Calculated properties

ordered Mg0.75Zn0.25Te (space group P-43m, No. 215), biaxial ε_∥ = +1%, (111) plane
functional: PBE
atomic volume: 33.6 Å^3/atom

Mo4CoNi (space group R-3m), at 3 GPa
functional: PBE
remark: doubtful
magnetic moment per atom: 0.00 Bohr magnetons per atom

rutile NiF2 (space group P42/mnm), +2.4% biaxial strain in the (001) plane
functional: B3LYP
magnetic moment per atom: 0.00 Bohr magnetons per atom

Ni5Lu (space group P6/mmm, No. 191)
functional: RPBE
density of states within about 0.2 eV of the Fermi energy: 0.995 states/eV per atom
spin polarization near the Fermi level: -40.10 %
max. atomic spin moment m_s: 0.390 μ_B

Ga3Li (space group Pm-3m, No. 221), cell parameters taken from LiAl3
functional: LDA (VWN)
remark: doubtful
average v_F: 12.31 10⁵ m/s

InCuNa2P2 (space group P-4m2, No. 115)
functional: MS2
electron effective mass: 0.10 m_0

Sn2MgO3 (space group P4/nmm, No. 129)
functional: LDA
atomic volume: 16.7 Å^3/atom

spinel Rh2MgO4
functional: PBEsol
electron effective mass: 0.58 m_0

In2Ni3La5 (space group I2_13, No. 199)
functional: PBE
max. atomic spin moment m_s: 0.000 μ_B

Bi2TlRbO4 (space group C2, No. 5), [100] axis strained by +2%, remaining dimensions unchanged
functional: PBE+D3(BJ)
remark: doubtful: the k-points may have missed a band edge, or a crossing of bands
electron effective mass: 0.67 m_0

NbMnP2 (space group P-3m1, No. 164), under 1.5 GPa pressure
functional: AM05
density of states within about 0.2 eV of the Fermi energy: 0.559 states/eV per atom
average v_F: 3.256 10⁵ m/s
spin polarization near the Fermi level: -2.82 %
max. atomic spin moment m_s: 1.679 μ_B

FeV2Si (space group Fm-3m, No. 225)
functional: LDA (VWN)
remark: not the ground state
density of states within about 0.2 eV of the Fermi energy: 1.284 states/eV per atom
average v_F: 2.430 10⁵ m/s
spin polarization near the Fermi level: 16.89 %
max. atomic spin moment m_s: 1.803 μ_B

Si2CO6 (space group C2, No. 5), ε_[010] = -2.4%, uniaxial
functional: GW (G0W0@PBE)
calculated minimum direct band gap: 9.687 eV

Ni2NbZr (space group Pm, No. 6), ε_[010] = -1.2%, uniaxial
functional: r2SCAN
calculated bandgap: 0.00 eV

GaAl2As3 (space group I-4m2), +2% uniaxial strain along [001]
functional: PET-MAD-S 1.6 (machine-learned potential)
atomic volume: 23.1 Å^3/atom

Zn2TlNaF6 (space group Pmm2, No. 25), under 5 GPa pressure
functional: PBEsol
atomic volume: 12.7 Å^3/atom

zinc-blende AlSb
functional: WC
atomic volume: 29.1 Å^3/atom
experiment: volume 28.86 Å³/atom (diffraction)

V2H (space group C222, No. 21), biaxial ε_∥ = -2.4%, (100) plane
functional: PBE
calculated bandgap: 0.00 eV
experiment: unstrained VH0.5 (alloy): band gap 0 eV (a metal, no gap)

ordered Mg0.875Zn0.125O (space group P2/m, No. 10)
functional: PBEsol
calculated minimum direct band gap: 3.558 eV

Ti3La2Li2O10 (space group I4/mmm, No. 139), under 4 GPa pressure
functional: PBEsol
calculated bandgap: 2.03 eV
experiment: Ti3La2Li2O10 (I4/mmm) at ambient pressure: band gap 3.64 eV (powder)

AlInSc3N5 (space group R3m, No. 160), ε_[1-100] = -2%, uniaxial
functional: PBE
calculated minimum direct band gap: 1.543 eV

Na2La2Sb2O (space group Imm2)
functional: PBE
atomic volume: 27.5 Å^3/atom

Sn3GeSi2N8 (space group Pm, No. 6)
functional: r2SCAN
shortest center-to-vertex distance in the Ge coordination polyhedron: 1.828 Å
longest Ge–neighbour distance in the first coordination sphere: 1.882 Å

NiPd (space group R-3m, No. 166), biaxial ε_∥ = +2%, (0001) plane
functional: WC
magnetic moment per atom: 0.53 Bohr magnetons per atom